monoclinic scandium gallium aluminum oxide ScGa2AlO6 [Cm], at 5 gigapascals by SevenNet-0+D3(BJ) (machine-learned potential) → average volume per atom 10.1 Å^3/atom
orthorhombic TiSi2O6 [C222] by PET-MAD-S 1.6+D3(BJ) (machine-learned potential) → average volume per atom 15.5 Å^3/atom
cubic Laves phase LaNi2, -4.5% equibiaxial strain in (001) by r²SCAN → average volume per atom 15.7 Å^3/atom [lab value: unstrained LaNi2 (Fd-3m): volume = 16.56 Å³/atom (diffraction)]
trigonal Au-Ag-In compound AuAg2In [P3m1], -2.4% equibiaxial strain in (11-20) by PBE → average volume per atom 19.3 Å^3/atom
cubic sodium oxide Na2O [Pn-3m] by LDA+U → average volume per atom 19.7 Å^3/atom [lab value: Na2O (Fm-3m): volume = 14.25 Å³/atom (diffraction)]
tetragonal lanthanum bismuth aluminum oxide LaBiAl2O6 [I-42m], -0.75% equibiaxial strain in (001) by PBE → average volume per atom 11.0 Å^3/atom
tetragonal Ag-Au compound Ag3Au5 [I4/mmm], +1% equibiaxial strain in (110) by PBEsol → average volume per atom 16.9 Å^3/atom
InGa2Al2P5 [R3m] by PET-OMat-S (machine-learned potential) → average volume per atom 21.9 Å^3/atom
cubic Mo [Im-3m], at 10 gigapascals by PBE → average volume per atom 15.3 Å^3/atom [lab value: Mo (Im-3m) at ambient pressure: volume = 15.58 Å³/atom (diffraction)]
SiO2 [P6222], +0.75% biaxial strain in the (10-10) plane by MACE-MPA-0 (machine-learned potential) → average volume per atom 14.1 Å^3/atom [lab value: unstrained SiO2 (P6222): volume = 13.23 Å³/atom (diffraction)]
trigonal Hf2ZrS5Se [P3m1] by r2SCAN+D3(BJ) → average volume per atom 22.8 Å^3/atom
cubic Ta4GeC3 [P-43m] by WC → average volume per atom 16.0 Å^3/atom
tetragonal barium calcium titanium oxide BaCaTi2O6 [I-42m] by PBEsol → average volume per atom 11.9 Å^3/atom
monoclinic gallium aluminum arsenide GaAlAs2 [Cm] by PBEsol (remark: doubtful: it relaxed to a cell whose proportions differ from the given one's by over 8%) → average volume per atom 22.8 Å^3/atom
orthorhombic strontium yttrium palladium carbide SrYPd4C4 [F222] by revPBE → average volume per atom 15.2 Å^3/atom
trigonal platinum sulfide PtS2 [P-3m1], -0.8% equibiaxial strain in (0001) by r2SCAN+D3(BJ)-ATM (remark: doubtful: it relaxed to a cell whose proportions differ from the given one's by over 8%) → average volume per atom 19.0 Å^3/atom [lab value: unstrained PtS2 (P-3m1): volume = 18.26 Å³/atom (diffraction)]
rhombohedral magnesium bismuth titanium oxide MgBi2TiO6 [R-3], +0.5% equibiaxial strain in (0001) by PBEsol → average volume per atom 12.3 Å^3/atom
In4GaAl2P7 [R3m] by SevenNet-0+D3(BJ) (machine-learned potential) → average volume per atom 23.1 Å^3/atom
tetragonal lanthanum yttrium aluminum oxide LaYAl2O6 [I-42m], -1.2% equibiaxial strain in (001) by MACE-MPA-0 (machine-learned potential) → average volume per atom 10.6 Å^3/atom
triclinic rubidium silver indium bromide RbAgIn2Br8 [P-1], at 4 gigapascals by SevenNet-0 (machine-learned potential) → average volume per atom 28.5 Å^3/atom
Ru [Im-3m] by PBEsol → average volume per atom 13.7 Å^3/atom [lab value: Ru (P63/mmc): volume = 13.55 Å³/atom (diffraction)]
orthorhombic Cu-Ni-Sn compound Cu2NiSn [Amm2], -1% equibiaxial strain in (001) by PBEsol → average volume per atom 13.2 Å^3/atom [lab value: unstrained Cu2NiSn (Fm-3m): volume = 13.26 Å³/atom (diffraction)]
Ti3VSi4 [Pmmm] by r2SCAN+rVV10 → average volume per atom 13.9 Å^3/atom
HfZrO4 [Pc], -2% uniaxial strain along [010] by MACE-MPA-0 (machine-learned potential) → average volume per atom 11.4 Å^3/atom
tetragonal Co2SSe [P4mm] by LDA → average volume per atom 15.6 Å^3/atom
CoNiAl2 [P4/mmm] by EAM (force field) → average volume per atom 13.2 Å^3/atom
orthorhombic barium lead tin oxide BaPbSn2O6 [Pmm2], at 4 gigapascals by PBE+D3(BJ) → average volume per atom 14.1 Å^3/atom
orthorhombic Sb2Se3 [Pnma], +1.5% equibiaxial strain in (100) by PBE+D3(BJ) → average volume per atom 26.8 Å^3/atom [lab value: unstrained Sb2Se3 (Pnma): volume = 27.09 Å³/atom (diffraction)]
cubic lead zirconium iron oxide Pb2ZrFeO6 [Fm-3m] by PET-OMat-S (machine-learned potential) → average volume per atom 13.5 Å^3/atom
rhombohedral Nb2CSi [R-3m], at 10 gigapascals by PET-MAD-S 1.6 (machine-learned potential) → average volume per atom 13.4 Å^3/atom
monoclinic barium cobalt tantalum oxide Ba3CoTa2O9 [C2/m] by PBE+U → average volume per atom 14.0 Å^3/atom
L10 MnPd [P4/mmm] by MACE-MPA-0 (machine-learned potential) (remark: not the ground state; doubtful: it relaxed to a cell whose proportions differ from the given one's by over 8%) → average volume per atom 15.2 Å^3/atom [lab value: volume = 14.84 Å³/atom (diffraction)]